Calculated properties

According to r²SCAN, Ba3HfTi2O9 (Amm2) has a density of 6.768 g/cm³, a mean distance to the nearest neighbour of 2.108 Å, a lattice constant a of 12.04 Å, a lattice constant b of 5.801 Å, a lattice constant c of 5.830 Å and a mean distance from the Hf site to its 6 nearest neighbours of 2.071 Å. According to PBE, NbAs (I4_1md) (-1.5% biaxial strain in the (100) plane) has an energy relative to the unstrained cell of 6.071 meV/atom and a mean in-plane stress, positive in tension of -3.634 GPa. According to PBEsol, TiS (P63/mmc) (+0.8% uniaxial strain along [0001]) has a density of states within about 0.2 eV of the Fermi level of 0.530 states/eV per atom, an energy relative to the unstrained cell of 0.484 meV/atom and a uniaxial stress, positive in tension of 2.039 GPa. According to PBE0, CdNiCl4 (C2/m) has a largest spin moment on one atom of 1.705 μB. According to MACE-MPA-0 (machine-learned potential), Al3P2Sb (P3m1) has a bulk modulus of 78 GPa. At the HSE06@PBE level, Zn2SSe (P-4m2) (-1.5% uniaxial strain along [100], other dimensions held) shows a calculated smallest direct gap of 2.743 eV. At the SevenNet-0 (machine-learned potential) level, cubic perovskite SrZrO3 shows a volume of 15 Å³/atom. In experiments on SrZrO3 (Pnma), the volume is 13.79 Å³/atom (diffraction). At the PBE+D3(BJ) level, zinc-blende ZnO (+3% uniaxial strain along [111], other dimensions held) shows a calculated band gap of 0.7 eV. In the lab, unstrained ZnO (zinc blende, F-43m) shows a band gap of 3.27 eV. At the PBE+D3(BJ) level, W2S3Se (P3m1) shows a lattice constant a of 3.184 Å, a lattice constant c of 12.29 Å, a density of 8.352 g/cm³, a mean distance to the nearest neighbour of 2.430 Å, a shortest distance from W to its first shell of neighbours of 2.406 Å and a longest distance from W to its first shell of neighbours of 2.527 Å. At the PBE0@PBE level, CsCl-type CsI shows a calculated band gap of 5.4 eV. As measured, it has a band gap of 6.3 eV (B2 (CsCl-type)). At the PET-OMat-S (machine-learned potential) level, YGa2AlN4 (P-42m) shows a volume of 13 Å³/atom. At the PET-OMat-S (machine-learned potential) level, LaSc (P4/mmm) (+1% biaxial strain in the (001) plane) (remark: without LO-TO splitting) shows a highest zone-center phonon frequency of 155 cm-1. According to PBEsol, MgZnO2 (I-42d) (+1% biaxial strain in the (100) plane, other dimensions held) has a static dielectric constant of 8. According to r²SCAN, NiPt (R-3m) (on the lattice of NiCu) has a density of states within about 0.2 eV of the Fermi level of 0.653 states/eV per atom, a mean Fermi velocity of 5.825 10⁵ m/s, a spin polarisation near the Fermi level of -54.74 % and a largest spin moment on one atom of 0.756 μB. In experiments on unstrained Ni0.5Pt0.5 (alloy, Fm-3m), the ordered moment is 0.28 μB (for Ni, magnetic diffuse neutron scattering). According to MACE-MPA-0+D3(BJ) (machine-learned potential), Zn2SnSiO6 (R3) has an elastic constant C44 of 14.53 GPa and a Poisson's ratio (Hill average) of 0.388. At the PBE level, Sc2GaN3 (Immm) (at 10 GPa) shows a volume of 11 Å³/atom. At the PET-OMAD-S (machine-learned potential) level, Cu8SbAs3 (Amm2) (-0.5% biaxial strain in the (010) plane) shows an energy relative to the unstrained cell of 0.356 meV/atom and a mean in-plane stress, positive in tension of -0.840 GPa. At the GFN1-xTB (tight binding) level, 4H-SiC (started as P63mc) shows an energy relative to the R3m structure of 10.57 meV/atom. At the PBE+D3(BJ) level, β-Sn (I41/amd) (-2.4% uniaxial strain along [110]) shows a density of states within about 0.2 eV of the Fermi level of 0.467 states/eV per atom, a mean Fermi velocity of 12.84 10⁵ m/s, an energy relative to the unstrained cell of 3.817 meV/atom and a uniaxial stress, positive in tension of -1.794 GPa. At the PBEsol level, Fe2CoPd (Pmmm) shows a lattice constant a of 2.675 Å, a lattice constant b of 3.405 Å, a lattice constant c of 5.352 Å, a density of 9.438 g/cm³ and a mean distance to the nearest neighbour of 2.501 Å. At the r²SCAN level, GaLu3O6 (R3) shows a calculated band gap of 4.5 eV. According to PBE, dolomite-type MgCdC2O6 (R-3) (remark: without LO-TO splitting) has a highest zone-center phonon frequency of 1387 cm-1. At the r2SCAN+D3(BJ) level, W2SSe3 (P3m1) shows a density of 8.874 g/cm³ and a mean distance to the nearest neighbour of 2.490 Å. According to PBE0, PbSnO3 (Amm2) has a calculated smallest direct gap of 4.295 eV. Measurements on PbSnO3 (Fd-3m) find a band gap of 2.8 eV (powder, UV-vis diffuse reflectance).